Computed values

C10Br8N2 in P2_1/c, at 1 GPa | optPBE-vdW | electron effective mass: 2.18 m_e
CuCNS in P6_3mc | r2SCAN0 | calculated band gap: 3.93 eV [experimental value: band gap 3.6 eV]